formula & symmetry & system & experiment & theory & remark & result \\
\hline
trigonal Ga$_5$Al$_3$Se$_8$ & P3m1, #156 & Si$_{\mathrm{Al}}$ (site 2 of 3), 1 in 12 & - & MACE-MPA-0 (machine-learned potential) & doubtful: it includes the strain energy of another functional's geometry & substitution energy 1.33 eV \\
monoclinic GeSeS & Cc, #9 & - & - & optB88-vdW & doubtful: it includes the strain energy of another functional's geometry & formation energy -0.29 eV per atom \\
monoclinic SnSiO$_4$ & Pc, #7 & - & - & DFT (LDA) & - & lattice constant a 5.457 Å; lattice constant b 8.016 Å; lattice constant c 4.175 Å \\
hexagonal BaAgBi & P6$_3$/mmc, #194 & (11-20) surface plane, 9.8 Å film & - & DFT-HSE06 & - & electron affinity 2.94 eV \\
orthorhombic Pd$_2$GeSi & Pmn2$_1$, #31 & - & - & DFT-PBE & - & formation energy -0.47 eV per atom \\
rhombohedral Li$_4$Ag$_2$InBi & R3m, #160 & (11-20) surface plane, 11.6 Å film & - & r2SCAN+SOC & - & density of states within about 0.2 eV of the Fermi level 0.272 states/eV per atom \\
CuPt-ordered In2AsSb & R3m & (11-20) surface, 4.5 Å film & InAs0.50Sb0.50 (alloy, zinc blende, F-43m): band gap 0.11 eV (film, 5 K, magneto-infrared transmission) & WC & - & calculated smallest direct gap 1.594 eV \\
rhombohedral CdZnSn$_2$O$_6$ & R3, #146 & In$_{\mathrm{Sn}}$ (site 2 of 2), 1 in 8 & - & PBE+D3 & - & net spin moment of the cell 0.999 μB; largest spin moment on one atom 0.108 μB \\